First-principles data

We ran MACE-MPA-0 (machine-learned potential) on Zn on the Al site in TaOs2Al intermetallic (Fm-3m) (1 in 8) and found that its substitution energy is 1.58 eV.

When Br on the Te site in ordered ZnSe0.5Te0.5 (P3m1) (1 in 9) is calculated with DFT (PBEsol), the lattice constant a is 4.149 Å, the lattice constant c is 6.775 Å, the mean distance from the doped site to its 4 nearest neighbours is 2.700 Å and the change in volume per atom is 0.553 %.

When the (0 1 0) surface plane of CdHgZnTe3 (cadmium mercury zinc telluride) (Imm2) (6.9 Å film) is calculated with HSE06@PBE, the electron affinity is 3.73 eV.

We ran DFT (PBE) on TiSiCO6 (P2) and found that its volume is 13.6 Å³/atom.

We ran DFT (PBEsol) on a (10-10)-oriented SiC surface (P63/mmc) (12.4 Å film) and found that its mean distance to the nearest neighbour is 2.001 Å, its distance between the film's outermost nuclei is 11.32 Å and its shortest distance between two atoms is 1.959 Å.

We ran HSE06@PBE on the (100) surface of PbCd2S3 (Imm2) (8.4 Å film) and found that its theoretical smallest direct gap is 2.613 eV.

When HfNbTi2O8 (hafnium niobium titanium oxide) (P422) is calculated with AM05, the net magnetic moment is 0.08 μB/atom.

We ran DFT (PBEsol) on CuAu-type MgIn and found that its volume is 22.4 Å³/atom. Experiment gives MgIn (P4/mmm) a volume of 23.03 Å³/atom (diffraction).